Computed values

Zr2Si in I4/mcm, (211) surface / r2SCAN / work function: 4.00 eV
Na3FeO3 in Cc, monoclinic / r2SCAN+U / calculated lowest direct bandgap: 2.78 eV
Fe2CoAl4 in I4/mmm / r2SCAN / magnetic moment: 0.30 μ_B/atom
Sr2BN2Br in R-3m / AFQMC on cohesion (with the RPA's size correction) / auxiliary-field QMC cohesive energy E_coh: 4.997 eV per atom / fraction of the cohesive energy due to electron correlation: 32 %
Ni2V8O15 in C2/c, monoclinic, double counting: fixed, kelvin: 600 / r2SCAN+DMFT at 600 K with a fixed double counting / magnetic-ion contribution to the states at the poorer edge of the DMFT gap (0 if there is no gap or a wide band sets it): 0.00 %
Ni3(PO4)(P2O7) in P21/c / r2SCAN+U (remark: not an altermagnet) / transport spin polarization for the optimal current direction: 0.00 % / largest altermagnetic splitting between spin-up and spin-down bands: 0.00 eV / mean altermagnetic spin-splitting energy ⟨ΔE⟩: 0.000 eV
Lu2Co2Cl in P6_3/mmc, hexagonal / r2SCAN / cell volume per atom: 20.1 A^3/atom
zinc-blende CdS in F-43m / G0W0 with the Wannier-Mott model (from r2SCAN) (remark: with the binding by the Wannier-Mott model) / calculated G0W0+BSE optical gap: 2.31 eV / energy of the lowest-lying direct excitonic state at the G₀W₀+BSE level: 2.31 eV [observed: band gap = 2.42 eV (sphalerite, 298 K)]
Ba3WN3 in P63/m / r2SCAN / bulk elastic modulus: 43 GPa
KSbB2O6 in Cc, monoclinic / r2SCAN, harmonic / minimum optical phonon frequency at q = 0 (r2SCAN, imaginary given as negative): 70 cm-1 / r2SCAN wavenumber of the highest optical mode at Γ excluding the non-analytical term: 1413 cm-1 / lowest r2SCAN vibrational frequency among modes that double the unit cell (negative for an imaginary mode): 28 cm-1 / wavenumber of the largest imaginary mode at the r²SCAN level (written as negative, 0 if absent): 0 cm-1 / max. phonon freq. (r2SCAN): 1507 cm-1 / centre of gravity of the r²SCAN vibrational density of states: 526 cm-1
ordered CdTe0.2Se0.8 in P3m1, trigonal / AMSET (on r2SCAN's bands) / μn in the cell: 624.8 cm² V⁻¹ s⁻¹ / hole mobility in the cell: 68.3 cm² V⁻¹ s⁻¹
Ho6CoBi2 in P-62m, hexagonal / r2SCAN / shear modulus G: 28 GPa / Young's modulus (Y): 73 GPa
Fe8Al in I4/mmm, tetragonal / r2SCAN / magnetic moment: 2.29 μ_B/atom
BaRh12Si6 in R-3m, rhombohedral / r2SCAN / theoretical density: 8.75 g/cc / energy above the convex hull of competing phases: -24 meV/atom / atomization energy per atom: 5.79 eV per atom / DOS(EF): 0.51 per eV per atom
V2GaC MAX phase / r2SCAN / cell volume per atom: 11.8 A^3/atom
Ba2Ti6O13 in C2/m, monoclinic / r2SCAN / cell volume per atom: 12.7 A^3/atom
KIrS2 in R-3m, (0001) surface / r2SCAN / surface energy γ: 0.60 J/m2
ferroelectric LiTaO3 in R3c, (01-15) surface / r2SCAN / surface energy γ: 1.37 J/m2
KErSe2 in R-3m, rhombohedral / r2SCAN+rVV10 / formation energy: -2.05 eV per atom
(411)-oriented Sc3AsTe3 surface in I4_132, cubic / r2SCAN+rVV10 / surface energy γ: 0.76 J/m2
Pd4Al3Ge in R3, rhombohedral / r2SCAN / magnetic moment: 0.00 μ_B/atom
Ti2ZnN in Cmcm, orthorhombic / anisotropic Eliashberg theory in r2SCAN / superconducting transition temperature from anisotropic Eliashberg theory with the r2SCAN functional: 1.0 K
LiCN in Pnma, orthorhombic / derived from r2SCAN and from AFQMC on cohesion (with the RPA's size correction) / volumetric cohesive energy from auxiliary-field quantum Monte Carlo: 0.291 eV/Å³
CuGeO3 in P21/c / r2SCAN+U / bulk elastic modulus: 181 GPa [observed: CuGeO3 (Pmma): bulk modulus = 40 GPa]
Mn3CoGe in P2_13, cubic / r2SCAN / theoretical density: 7.33 g/cc / energy above the convex hull of competing phases: 65 meV/atom / atomization energy per atom: 3.81 eV per atom / DOS(EF): 0.32 per eV per atom
HoMn2Al2C in P4/mmm, tetragonal / r2SCAN / theoretical density: 6.65 g/cc / energy above the convex hull of competing phases: 111 meV/atom / DOS(EF): 0.32 per eV per atom
NaH in Fm-3m, cubic / r2SCAN+rVV10, harmonic / minimum optical phonon frequency at q = 0 (r2SCAN, imaginary given as negative): 554 cm-1 / r2SCAN wavenumber of the highest optical mode at Γ excluding the non-analytical term: 554 cm-1 / lowest r2SCAN vibrational frequency among modes that double the unit cell (negative for an imaginary mode): 131 cm-1 / wavenumber of the largest imaginary mode at the r²SCAN level (written as negative, 0 if absent): 0 cm-1 / max. phonon freq. (r2SCAN): 942 cm-1 / centre of gravity of the r²SCAN vibrational density of states: 453 cm-1 [observed: highest zone-centre phonon = 500.3 cm⁻¹ (powder, zone-centre TO phonon)]
Ag2HgSiSe4 in I-42m, tetragonal / r2SCAN / magnetic moment: 0.00 μ_B/atom
(111)-oriented AlI3 surface in C2/m, monoclinic / r2SCAN / surface energy γ: 0.03 J/m2
(213)-oriented CaLa2S4 surface in I-42d, tetragonal / r2SCAN / surface energy γ: 0.75 J/m2
Ca2Si2AsP3 in C2 / r2SCAN / magnetic moment: 0.00 μ_B/atom
Ba3CrS5 in P63/mcm / r2SCAN / maximum local magnetic moment: 2.72 μB / μ_0M_s: 0.00 T / abs(P(EF)): 0.00 % / energy change from FM to the most stable non-FM ordering: -35 meV per magnetic atom [observed: Ba3CrS5 (hexagonal, dimerized face-sharing CrS6 chains, P-62c): ordered moment = 1.03 μB (for Cr, 4 K, neutron powder diffraction)]